Calculations on the (10-10) surface of Au5Bi2Sb4 in P-3m1 with r2SCAN+D4 yield a surface energy of 0.52 J/m². With r2SCAN meta-GGA, we obtain for CoPtP in Pnma a bulk modulus of 158 GPa. Calculations on Cu₂CdGeSe₃S in Cm with r2SCAN meta-GGA yield a bulk modulus of 67 GPa. With r2SCAN meta-GGA, we obtain for MgV₂O₄ in I4₁/amd a volume of 10.6 Å³ per atom. Experiment gives MgV2O4 (Fd-3m) a volume of 10.66 Å³/atom (diffraction). With r2SCAN+rVV10, we obtain for CsNb₂AsS₂ in P6̄m2 an energy of formation of -1.15 eV per atom. Calculations on BaIr₄Al₄ in P4/mmm with r2SCAN+rVV10 yield a volume of 17.6 Å³ per atom. With r2SCAN+rVV10, we obtain for In2Ru2O7 in Fd-3m a density of 7.31 g/cm³, an energy above competing phases of 44 meV/atom and a cohesive energy of 5.01 eV/atom. With r2SCAN meta-GGA, we obtain for Nd3Ni2In2Sn5 in Cmmm a shear modulus of 37 GPa and a Young's modulus of 96 GPa.